{"compound": "CaMg2SbAs", "space_group": "P3m1, no. 156", "method": "HSE06", "volume [Å³ per atom]": 26}
{"compound": "Pt2AuCu2Pd3", "space_group": "C2/m, no. 12", "method": "r2SCAN", "volume [Å³ per atom]": 15}
{"compound": "Ti6MoCo5", "space_group": "Cmmm", "method": "MACE-MPA-0 (machine-learned potential)", "volume [Å³ per atom]": 14}
{"compound": "Y3GaSe6", "space_group": "Cmc21, no. 36", "method": "r2SCAN", "volume [Å³ per atom]": 26}
{"compound": "B2 CoAl", "method": "r2SCAN", "volume [Å³ per atom]": 11}
{"compound": "SrRuP", "space_group": "P4/nmm, no. 129", "method": "SevenNet-0 (machine-learned potential)", "volume [Å³ per atom]": 25}
{"compound": "In2S3", "space_group": "Imm2, no. 44", "method": "PET-MAD-S 1.6+D3(BJ) (machine-learned potential)", "volume [Å³ per atom]": 26, "measured": "In2S3 (R-3c): volume 21.83 Å³/atom (diffraction)"}
{"compound": "La9CoNi2Bi3", "space_group": "P-3m1, no. 164", "method": "PBEsol", "volume [Å³ per atom]": 30}
{"compound": "Y2Pt3PdCd2", "space_group": "Cm, no. 8", "method": "PBEsol", "volume [Å³ per atom]": 20}
{"compound": "Al2Ga2NPAs2", "space_group": "C2, no. 5", "method": "r2SCAN", "volume [Å³ per atom]": 19}
{"compound": "Zr2Ir2FeNiAl2", "space_group": "P-4m2, no. 115", "method": "PBEsol", "volume [Å³ per atom]": 15}
{"compound": "ZrNiIr", "space_group": "Imma, no. 74", "method": "r2SCAN", "volume [Å³ per atom]": 15}
{"compound": "BeCd4SSe4", "space_group": "R3m, no. 160", "method": "PET-OMAD-S+D3(BJ) (machine-learned potential)", "volume [Å³ per atom]": 24}
{"compound": "Ca2MgV2O8", "space_group": "R-3m, no. 166", "method": "PBEsol", "volume [Å³ per atom]": 12}
{"compound": "NbMoRuC", "space_group": "P-6m2, no. 187", "method": "PET-MAD-S 1.6 (machine-learned potential)", "volume [Å³ per atom]": 13}
{"compound": "Ag12Sn2BiSb", "space_group": "I4/mmm, no. 139", "method": "r2SCAN", "volume [Å³ per atom]": 19}
{"compound": "KTlTe2", "space_group": "I4/mcm, no. 140", "method": "vdW-DF3-opt1", "volume [Å³ per atom]": 33}
{"compound": "Ga2SiSe", "space_group": "I-42d", "method": "MACE-MPA-0 (machine-learned potential)", "volume [Å³ per atom]": 24}
{"compound": "WFe3", "space_group": "Pm-3m, no. 221", "method": "MACE-MPA-0 (machine-learned potential)", "volume [Å³ per atom]": 12}
{"compound": "Mn8CoNi3Al4", "space_group": "P-43m, no. 215", "method": "PET-OMat-S (machine-learned potential)", "volume [Å³ per atom]": 12}
{"compound": "CaAlSiO4F", "space_group": "C2/c, no. 15", "method": "HSE06", "volume [Å³ per atom]": 11, "measured": "volume 10.76 Å³/atom (diffraction)"}
{"compound": "CaFePN", "space_group": "P4/nmm, no. 129", "method": "r2SCAN", "volume [Å³ per atom]": 13}
{"compound": "ordered Sc0.2In0.6Al0.2N", "space_group": "Imm2, no. 44", "method": "HSE06", "volume [Å³ per atom]": 14}
{"compound": "clinopyroxene MnGeO3", "method": "r2SCAN", "remark": "not the ground state", "volume [Å³ per atom]": 12, "measured": "MnGeO3 (Pbca): volume 12.20 Å³/atom (diffraction)"}